Computed values

HSE06@PBE gives Tl3SbBr6 in Fm-3m a computed band gap of 1.29 eV.

hybrid DFT (HSE06) gives HgAl2O4 in P-42m a computed band gap of 3.06 eV.

hybrid DFT (HSE06) predicts that CoPtPd2 in I-4m2 (on the lattice of CoPtNi2) has a computed band gap of 0.00 eV.

hybrid DFT (HSE06) predicts that brownmillerite-type Sr2In2O5 (-1.5% uniaxial strain along [010], other dimensions held) has a computed band gap of 2.37 eV.

hybrid DFT (HSE06) gives Cu3AgSn2S4Se2 in P1 a computed band gap of 0.66 eV.

DFT (r2SCAN) predicts that TiCoGe in P6_3/mmc has a computed band gap of 0.00 eV.

HSEsol gives In8N4P2SbAs in Cm a computed band gap of 0.00 eV.

In the lab, unstrained Ca3SiO (Pnma) shows a band gap of 0.87 eV (powder, diffuse reflectance). hybrid DFT (HSE06) predicts that orthorhombic inverse perovskite Ca3SiO in Pnma (+0.5% biaxial strain in the (010) plane) has a computed band gap of 0.63 eV.

DFT (r2SCAN) gives Ti4W5 in P-3m1 (-1% biaxial strain in the (10-10) plane) a computed band gap of 0.00 eV.

DD-r²SCANH gives C7H11NO4 in P2_1 (at 1 GPa) a computed band gap of 8.43 eV.

DD-r²SCANH predicts that La2GeBr2 in R-3m has a computed band gap of 1.03 eV.

In experiments on Y3Ga5O12 (Ia-3d), the band gap is 6.6 eV (garnet, 298 K). r²SCANh predicts that YGG in Ia-3d has a computed band gap of 5.22 eV.

When Mn5Ge3 (P63/mcm) is measured, the band gap is 0 eV (metallic, no gap). DFT (LDA) predicts that hexagonal Mn5Ge3 has a computed band gap of 0.00 eV.

vdW-DF predicts that 2H-strontium nickelate (at 9 GPa) has a computed band gap of 0.99 eV.

HSE12 gives NbRuIr2 in P4/mmm a computed band gap of 0.00 eV.

As measured, HgS (P3121) has a band gap of 2.1 eV (red form). DFT-PBEsol gives wurtzite mercury(II) sulfide a computed band gap of 0.00 eV.